First-principles data

crystal  space group  case  measured  theory  mean atomic volume [Å³ per atom]
CsAuP  Cmce  -  -  r2SCAN+rVV10  30
CsPrCdTe₃  Cmcm  -  volume 38.59 Å³/atom (293 K, diffraction)  r2SCAN  40
Ti₂NbMo  Fm3̄m  -  -  r2SCAN  16
TmPdGe  Imm2  -  -  PBE  19
RbCaRh4SiP3  I4/mmm  -  -  r2SCAN  19
full-Heusler Rh₂TiSn  -  -  -  r2SCAN  16
ThFe4As2  P42/mnm  -  -  r2SCAN  16
Zr3TaSe6  P6322  -  -  PBE  23
NbBr₂Cl₂  Immm  -  -  r2SCAN+D4  27
Gd₂LuRhS₆  P2₁/c  -  -  r2SCAN  21
In₂TeS₂  Cmc2₁  -  -  r2SCAN+rVV10  29
Co2O(PO4)  C2/c  -  -  r2SCAN+U  11
CsUOCl4  P4/mcc  -  -  r2SCAN  32
NpAsTe  P2₁/m  -  -  r2SCAN  27
YRh₃  R3̄m  -  -  PBE  17
LaReSi  P4/nmm  no spin  -  PBE  22
NaTe  P4₂/mcm  -  -  r2SCAN  34
CsRuTeO₆  Imma  -  -  r2SCAN+rVV10  14
Hf₄ZrSn₂Sb₂  Cmcm  -  -  r2SCAN+rVV10  21
CrOF  Pca21  -  -  r2SCAN+rVV10  10
Be5Ga4B6S20  I-4  -  -  HSEsol  16
CsTlHgF₆  Pmmm  no spin  -  r2SCAN+rVV10  21
CrRuP  Pnma  -  -  LDA  12
L10 NiCu  -  -  -  r2SCAN  11
wurtzite CdS  -  -  volume 25.12 Å³/atom (diffraction)  r2SCANh  25
CoInO3  P63mc  -  -  r2SCAN+U  11
Tl2MnO3  P21/m  -  -  r2SCAN+U  20
LiLaO₂  I4₁/amd  -  -  r2SCAN  16
Y₂PtGe₆  Amm2  -  -  r2SCAN  20
SrZnBi₂  I4/mmm  -  -  r2SCAN+rVV10  29
LiCu3O4  P-1  -  -  r2SCAN  10
Fe₁₃Ge₃  Pm3̄m  -  -  r2SCAN  12